Computed values

At the SevenNet-0 (machine-learned potential) level, YAlO3 in R-3, #148 shows an arithmetic mean of the Voigt and Reuss shear moduli of 65.88 GPa, a polycrystalline Young's modulus (Hill) of 174.4 GPa, a stiffness matrix element C11 of 276.2 GPa, a stiffness matrix element C12 of 139.8 GPa, a stiffness matrix element C13 of 97.28 GPa and a stiffness matrix element C33 of 268.1 GPa.
At the DFT (LDA) level, GeZrO3 in I4/m, #87 (at p = 1 GPa) shows a CBM effective mass of 0.43 m0.
According to HSEsol, Nb2Mo2O11 in R-3m, #166 (constrained to the V2Mo2O11 lattice) has a calculated lowest direct bandgap of 3.524 eV.
According to DFT (PBE), Pb3Zr2TiO9 in Amm2 (-1.5% biaxial strain in the (100) plane) has a hole conductivity effective mass (directional harmonic mean) of 0.601 m0, an E(ε) − E(0) of 3.586 meV atom⁻¹ and an average in-plane stress (σxx + σyy)/2 (tensile > 0) of -2.864 GPa.
According to DFT (r2SCAN), B2 RbI has an average volume per atom of 43.6 Å3/atom. In experiments on RbI (Fm-3m), the volume is 49.47 Å³/atom (diffraction).
At the PET-OMat-S (machine-learned potential) level, Cd4Hg2SSe5 in P3m1, #156 (uniaxial strain ε = -1% along [0001]) shows an average volume per atom of 29.5 Å3/atom.
At the DFT (PBEsol) level, NaBaF3 in Pm-3m shows a lowest q = 0 optical phonon frequency ν_opt (minus sign if imaginary) of -69.73 cm⁻¹, a ⟨ε∞⟩ of 2.509, a directionally averaged long-wavelength refractive index of 1.584 and a ne − no of 0.000.
According to revPBE, a 2D sheet of GeSb2SeTe3 has a CBM effective mass of 0.10 m0.